Calculated properties

According to DFT-HSE06, Bi3In5O12 in Ia-3d has a calculated minimum direct band gap of 3.76 eV, a calculated fundamental gap including spin–orbit effects of 3.26 eV, a density of 8.01 g/cc and an E_compound − E_competing phases of 122 meV/atom.
At the DFT-HSE06 level, BaCe(CO3)2F in R-3m shows a calculated minimum direct band gap of 4.61 eV and a calculated fundamental gap including spin–orbit effects of 4.52 eV.
Experimentally, HfO2 (phase not stated) has a smallest direct gap of 5.9 eV and a density of 10.108 g/cm³ (X-ray diffraction). According to B3LYP, rutile HfO2 in P42/mnm has a calculated minimum direct band gap of 5.85 eV and a density of 9.06 g/cc.
Measurements on GaP (F-43m) find a smallest direct gap of 2.78 eV (298 K, at zone centre), a band gap of 2.26 eV (300 K) and a density of 4.13 g/cm³ (zincblende, 300 K). At the DFT-HSE06 level, GaP shows a calculated minimum direct band gap of 2.72 eV, a calculated fundamental gap including spin–orbit effects of 2.24 eV, a density of 4.09 g/cc and an E_compound − E_competing phases of -453 meV/atom.
Measurements on LiAlSe2 (Pna21) find a band gap of 3.6 eV (powder, optical band gap). According to DFT-HSE06, LiAlSe2 in Pna21 has a calculated minimum direct band gap of 4.22 eV.
According to DFT-HSE06, beta-NaGaO2 has a calculated minimum direct band gap of 4.69 eV and a calculated fundamental gap including spin–orbit effects of 4.69 eV.
At the r2SCANh level, La4Ti5Si4O22 in C2/m shows a calculated minimum direct band gap of 0.64 eV, a density of 4.94 g/cc and an E_compound − E_competing phases of -11 meV/atom.
According to DFT-HSE06, Cs2K2OBr2 in I4/mmm has a calculated minimum direct band gap of 2.51 eV.